First-principles data

At the SevenNet-0 (machine-learned potential) level, Sc4CGa2 [I4/mmm] shows an energy of formation of -0.59 eV/atom. At the PET-OMat-S (machine-learned potential) level, WSnPt2S8 [C2/m] shows an energy of formation of -0.34 eV/atom. At the DFT-PBEsol level, Co3Ni3Cu2 [Pmn2_1] (+1.5% [010]/[100] shear strain) shows a net moment of 0.82 μB/atom. According to HSE12, Zr4GaSi [I422] has a bulk modulus of 124 GPa. According to MACE-MPA-0 (machine-learned potential), ZrMn2Cd3 [P4/mmm] (remark: doubtful: it relaxed to a cell whose proportions differ from the given one's by over 8%) has an energy of formation of 0.13 eV/atom. According to DFT-PBEsol, ScTi3Si2 [Fmm2] has an energy of formation of -0.65 eV/atom. According to HSE12, Pt2PdNi3 [P3m1] (remark: doubtful) has a volume of 13.8 Å³/atom. According to r²SCAN-L, Ni5Sn [Cmmm] (remark: doubtful: it includes the strain energy of another functional's geometry) has an energy of formation of -0.05 eV/atom. According to r²SCAN+rVV10, W2NbSe4Te2 [P3m1] has a density of 8.163 g/cm³, a mean distance to the nearest neighbour of 2.624 Å, a lattice constant a of 3.385 Å, a lattice constant c of 21.15 Å and a mean distance from the Nb site to its 6 nearest neighbours of 2.775 Å. At the DD-r²SCANH+SOC level, CuNCO [Cmcm] shows a calculated smallest direct gap of 3.956 eV. At the DFT-PBEsol level, Ca3Zn2CdS3Se3 [Cm] shows a calculated band gap of 1.53 eV. At the DFT-PBEsol level, Cd4S3Te [Pm] shows a volume of 26.8 Å³/atom. According to MACE-MPA-0 (machine-learned potential), NbW2S5Se [P3m1] (remark: doubtful: it includes the strain energy of another functional's geometry) has an energy of formation of -0.63 eV/atom. Experiment gives unstrained MnGe (P213) a band gap of 0 eV (a metal, no gap). At the SCAN level, MnGe [Pm-3m] (on the lattice of MnSi) shows a calculated band gap of 0.00 eV. At the PBEsol+D3(BJ) level, MgSnSb2 [I-42d] shows a calculated smallest direct gap of 0.336 eV. At the DFT-r2SCAN level, NaH6PO6 [P2_12_12_1] (at a pressure of 7.5 GPa) shows a change in volume of -17.67 %. In experiments on LiGaGeO4 (R-3), the volume is 12.41 Å³/atom (diffraction). According to DFT-PBEsol, LiGaGeO4 [I-4] has a volume of 12.5 Å³/atom. According to DFT-r2SCAN, FeCoPt [Pnma] (same cell size and shape as FeCoNi) has a net moment of 1.60 μB/atom. At the SevenNet-l3i5 (machine-learned potential) level, CrTe5 [Cmcm] (remark: doubtful: it includes the strain energy of another functional's geometry) shows an energy of formation of -0.03 eV/atom. At the SevenNet-l3i5 (machine-learned potential) level, Mo4CoRh [F-43m] shows a volume of 15.9 Å³/atom. At the revTPSS level, TiTe3 [P4/mmm] (same cell size and shape as SnTe3) (remark: doubtful) shows a net moment of 0.48 μB/atom. At the DFT-PBEsol level, MnFeCo4Ga2 [P4/mmm] shows a lowest optical phonon at the zone centre (negative if imaginary) of 114.0 cm⁻¹. At the WC+SOC level, NiAu [Pm-3m] (same cell size and shape as PdAu) shows a density of states within about 0.2 eV of the Fermi level of 1.572 states/eV per atom, a mean Fermi velocity of 1.832 10⁵ m/s and a largest spin moment on one atom of 0.358 μB. At the DFT-PBEsol level, In2GaAlSb2As2 [Cm] (uniaxial [001] strain of +1.6%) shows a volume of 28.6 Å³/atom. According to PBEsol+D3(BJ), alpha-tetrathiafulvalene (C6H4S4) [P21/c] (remark: doubtful) has a mean electron mass of 1.37 m_e. At the DFT-HSE06 level, Pt6Ni5Si [Cmmm] (remark: doubtful: it includes the strain energy of another functional's geometry) shows an energy of formation of -0.46 eV/atom. At the PBEsol+SOC level, Ag7Cu [Fm-3m] shows a density of states within about 0.2 eV of the Fermi level of 0.287 states/eV per atom. According to DFT-PBEsol, Zn2SnGeN4 [Pmn2_1] (ε_biax = +2.25% in the (010) plane) has a volume of 12.7 Å³/atom. At the MACE-MPA-0 (machine-learned potential) level, Si3Ge5 [R3m] (+3% biaxial strain in the (0001) plane, other dimensions held) shows an energy relative to the unstrained cell of 22.19 meV/atom and a mean in-plane stress, positive in tension of 4.946 GPa. According to SG4, RbY2TlSe4 [P-6m2] (ε_biax = +1% in the (11-20) plane) has a hole mass (harmonic mean over directions) of 0.582 m_e, an energy relative to the unstrained cell of 1.340 meV/atom and a mean in-plane stress, positive in tension of 0.783 GPa. According to r²SCAN+rVV10, ReCl6 [P-31m] (ε_biax = +2% in the (0001) plane) has a volume of 24.4 Å³/atom. At the N12 level, CdZn3S3Se [Cm] shows a volume of 21.4 Å³/atom.